Calculated properties

## Bi2Te3O10 in C2/c
GGA-PBEsol results
electron effective mass: 2.89 electron masses

## hexagonal GaZnMg in P63/mmc, no. 194
HSE results
formation energy: -0.10 eV per atom

## C17H22O5S in P1
PET-OMat-S+D3(BJ) (machine-learned potential) results
volume: 9.1 Å³ per atom
lab value: volume = 9.11 Å³/atom (100 K, diffraction)

## Au3Mg4 in I4/mmm, +3.6% biaxial strain in the (110) plane
HSE results
density of states within about 0.2 eV of the Fermi level: 0.278 states/eV per atom
energy relative to the unstrained cell: 19.46 meV/atom
mean in-plane stress, positive in tension: 4.194 GPa